DFT results

formula; space group; system; theory; remark; heat of formation [eV atom⁻¹]; expt.
In2SeS; P63mc; -; PBE+D3(BJ); -; -0.5; -
Al2GeI2Pb; P3m1; sheet, 1 monolayer; LDA; -; -0.3; -
Au3W; Fm-3m; -; PBE; -; 0.5; -
TaNbFe4Al2; R-3m; -; optB88-vdW; doubtful: it includes the strain energy of another functional's geometry; -0.4; -
SiSe2 (silicon diselenide); P3121; -; PBE; doubtful: it includes the strain energy of another functional's geometry; -0.3; SiSe2 (Ibam): formation enthalpy -180 kJ/mol (298 K, thermochemical tables)
AlIn2N4Sc; Cm; -; r2SCAN; doubtful: it includes the strain energy of another functional's geometry; -0.9; -
LaCuPt4; Cmmm; -; PET-OMat-S (machine-learned potential); -; -0.7; -
BiScSe2Te; R3m; sheet, 1 monolayer; optB88-vdW; -; -0.8; -
GaIn2N6Sc3; C2/m; -; MACE-MPA-0 (machine-learned potential); -; -0.8; -
Bi2BrClO2; Imma; -; MACE-MPA-0+D3(BJ) (machine-learned potential); -; -1.5; -
AlGaIn2O6; R3; -; RPBE; doubtful: it includes the strain energy of another functional's geometry; -1.7; -
AlNb6Sn; Pm-3; -; PET-OMat-S (machine-learned potential); -; -0.2; -
CoHf2NiPt2Si4; Cm; -; r2SCAN; doubtful: it includes the strain energy of another functional's geometry; -0.8; -
Al2InP3; P3m1; -; PBE+D3; doubtful: it includes the strain energy of another functional's geometry; -0.5; -
glaserite-type K3NaO8Se2; -; -; MACE-MPA-0 (machine-learned potential); -; -1.5; -
CNNbTa; I-4m2; -; PBEsol; -; -0.9; -
AuO2Sc; P63/mmc; -; LDA; doubtful: it includes the strain energy of another functional's geometry; -2.5; -
Al4As2PSb; Cm; -; SevenNet-0 (machine-learned potential); -; -0.4; -
HgMg2SeTe3Zn; Pm; -; PET-OMAD-S (machine-learned potential); -; -0.6; -
In3Al2BP3Sb3; P31m; -; PET-OMat-S (machine-learned potential); -; -0.1; -
CrSiTe3 (chromium silicon telluride); R-3; sheet, 1 monolayer; LDA; doubtful: it includes the strain energy of another functional's geometry; 0.0; -
Cl12Cs3Sn2Tl; P-4m2; -; LDA; doubtful: it includes the strain energy of another functional's geometry; -1.7; -
AlCo2Pb2; P-3m1; -; SevenNet-l3i5 (machine-learned potential); -; 0.0; -
CNNbTi; P4/mmm; -; PET-OMat-S (machine-learned potential); -; -1.1; -
Cu3Au-type Pt3Zn; -; -; RPBE; doubtful: it includes the strain energy of another functional's geometry; -0.3; -
Al2BGa3N6; P3m1; -; PET-OMat-S (machine-learned potential); -; -0.8; -
anti-CdI2-type dititanium oxide; -; -; PBE; -; -1.8; -
Cl6NiTi; R3; sheet, 1 monolayer; MACE-MPA-0+D3(BJ) (machine-learned potential); -; -1.3; -
Cd3Hg2S3Se2; R3m; -; r²SCAN+D3(BJ)-ATM; doubtful: it includes the strain energy of another functional's geometry; -0.6; -
Ir2Ni3Pd2PtSi4; Pm; -; optB86b-vdW; doubtful: it includes the strain energy of another functional's geometry; -0.5; -
CdRh2O4; Fd-3m; -; LDA; doubtful: it includes the strain energy of another functional's geometry; -1.1; -
Cl3GeI3In2; R3m; -; LDA; -; -0.8; -